DFT results

DFT (PBEsol) predicts that Sn2GeTe3 [No. 164] (strained +3.6% in shear between [1-100] and [0001]) has an E(ε) − E(0) of 6.783 meV atom⁻¹ and a τ_shear of 2.053 GPa.
PBEsol+D3(BJ) predicts that Ga4S3Se3 [No. 10] (lattice fixed to that of In4S3Se3) has a calculated band gap of 0.00 eV.
PBE+D4 gives NaBiO2 [No. 15] (-0.75% [001] uniaxial strain) a volume of 15.4 Å3/atom. In the lab, unstrained NaBiO2 (C2/c) shows a volume of 15.60 Å³/atom (diffraction).
DFT (PBEsol) predicts that Cu3Ti-type Cu3Sn ((001) plane strained biaxially by +2.4%) has an a of 4.366 Å, a b lattice parameter of 5.574 Å, a c of 4.624 Å, a volumetric mass density of 9.130 g/cm^3, a mean distance to the closest neighbouring atom of 2.596 Å and a shortest bond length from Sn to its first coordination sphere of 2.683 Å. Experimentally, Cu3Sn (Pmmn) has a = 4.32, b = 5.49, c = 4.74 Å (diffraction, on the paper's own axes). Experimentally, unstrained Cu3Sn (orthorhombic Cu3Ti type, Pmmn) has a density of 8.9 g/cm³.
DFT (PBE) gives Y6Mn7Al16 [No. 139] a maximum local spin moment of 2.980 μB.
SevenNet-0+D3(BJ) (machine-learned potential) gives BiSbSeTe2 [No. 11] ((010) plane strained biaxially by +2.4%) an E(ε) − E(0) of 5.767 meV atom⁻¹ and a mean in-plane stress (negative in compression) of 1.111 GPa.
DFT (PBEsol) gives InAl3O6 [C2/m] (remark: doubtful) an a of 10.72 Å, a c of 6.623 Å and a β angle of the conventional unit cell of 108.0 degrees.
HSE06@PBE gives GaTaAs2Br2 [No. 6] (at a pressure of 1 GPa) a calculated band gap of 0.62 eV.
DFT (PBEsol) gives AgHgIn6 [P-6m2] (-1% biaxial strain in the (0001) plane) an a of 6.464 Å, a c of 5.231 Å, a volumetric mass density of 8.750 g/cm^3, a mean distance to the closest neighbouring atom of 3.185 Å, a shortest bond length from Hg to its first coordination sphere of 3.208 Å and a longest Hg bond length in the first coordination shell of 3.232 Å.
CHGNet 0.3.0 (machine-learned potential) predicts that calcite-type AlBO3 has a volume of 8.1 Å3/atom. In the lab, it shows a volume of 7.91 Å³/atom (diffraction).
rev-vdW-DF2 predicts that GaB4As5 [R3m] has an E_f of 0.06 eV/atom.
GFN1-xTB (tight binding) gives a nanosheet of Mo2S3Se (-1.2% in-plane biaxial strain) an E(ε) − E(0) of 3.008 meV atom⁻¹ and a mean normal membrane stress (tension positive) of -1.308 N/m.
r2SCAN meta-GGA predicts that Ba3SrMo4O16 [No. 1] ((010) plane strained biaxially by -0.75%) has an E(ε) − E(0) of 0.614 meV atom⁻¹ and a mean in-plane stress (negative in compression) of -0.826 GPa.
r2SCAN meta-GGA gives Pb2ZrNbO6 [P4mm] (+1.2% biaxial strain in the (001) plane) an a of 5.871 Å, a c of 4.175 Å, a volumetric mass density of 8.014 g/cm^3, a mean distance to the closest neighbouring atom of 2.097 Å, a shortest bond length from Pb to its first coordination sphere of 2.550 Å and a longest Pb bond length in the first coordination shell of 2.550 Å.
DFT (PBEsol) gives PtNiSi [No. 216] a volume of 14.2 Å3/atom.
PBE+D3(BJ) predicts that rock-salt CdTe [No. 225] (biaxially strained by -4.5% in the (001) plane, cell otherwise fixed) has a D(E) averaged from about 0.2 eV below to about 0.2 eV above E_F of 0.380 states/eV per atom, a Fermi-surface average of v_F of 6.501 10⁵ m/s, an E(ε) − E(0) of 56.06 meV atom⁻¹ and a mean in-plane stress (negative in compression) of -8.377 GPa.
DFT (PBE) gives AgCd2InSe4 [No. 8] a Cd-site bond length averaged over the 4 nearest neighbours of 2.684 Å.
DFT (PBE) gives a nanosheet of MoSSe (uniaxial Δa/a_0 = +2.4%, with a the shortest lattice vector) (remark: doubtful) an ionisation energy of 5.23 eV.
PBEsol+U predicts that VNbO4 [No. 65] (lattice fixed to that of TaNbO4) has a net magnetization of 0.32 μ_B/atom.
DFT-LDA gives Pb2OSe [No. 115] (remark: without LO-TO splitting) a top zone-centre optical mode of 175 cm⁻¹.
GLLB-SC gives Ga2BiBr [No. 160] (remark: doubtful) a hole effective mass (harmonic mean over directions) of 0.170 m0.
DFT (PBEsol) predicts that Cr2VAs2I2 [C2/m] (+1% biaxial strain in the (001) plane) has an a of 13.60 Å, a b lattice parameter of 3.839 Å, a c of 6.737 Å, a volumetric mass density of 5.863 g/cm^3, a mean distance to the closest neighbouring atom of 2.553 Å and a shortest bond length from As to its first coordination sphere of 2.450 Å.
r2SCAN meta-GGA predicts that MnS [No. 129] (at a pressure of 2 GPa) (remark: doubtful: it includes the strain energy of another functional's geometry) has an enthalpy relative to the NiAs-type phase of 94.91 meV atom⁻¹.
DFT (PBEsol) gives GaN an ε_s of 10.4. Experiment gives it a static permittivity of 10 (wurtzite, average).
r2SCAN+D3(BJ) predicts that Al2PAs [No. 160] has an electron effective mass of 0.32 m0.
revPBE gives a sheet of CoBr2 (+2.4% uniaxial strain along a shortest lattice vector, other dimensions held) a maximum local spin moment of 2.491 μB, an E(ε) − E(0) of -0.648 meV atom⁻¹ and a uniaxial stress as force per unit width (positive for tension) of 0.675 N/m.
MACE-MPA-0 (machine-learned potential) gives Re2FeCu [Pmm2] (-3.6% uniaxial strain along [001]) a volume of 13.3 Å3/atom.
MACE-MPA-0 (machine-learned potential) predicts that Bi4P2Te5Se [No. 156] ((10-10) plane strained biaxially by +1%) has a volume of 33.0 Å3/atom.
DFT (PBEsol) gives ZrTiO4 [P21/m] (+0.75% biaxial strain in the (100) plane) a calculated minimum vertical band gap of 2.763 eV. Experiment gives unstrained ZrTiO4 (alloy, Pbcn) a band gap of 3.65 eV (diffuse reflectance at room temperature).
DFT (PBE) predicts that RuV3O8 [Cmmm] (-1% uniaxial strain along [001]) (remark: doubtful) has a net magnetization of 0.06 μ_B/atom.
PET-OMat-S (machine-learned potential) predicts that rock-salt YN [No. 225] has a volume of 14.7 Å3/atom. Experiment gives YN (Fm-3m) a volume of 14.65 Å³/atom (diffraction).
DFT-LDA gives InGaPSb [No. 25] (remark: without LO-TO splitting) a top zone-centre optical mode of 312 cm⁻¹.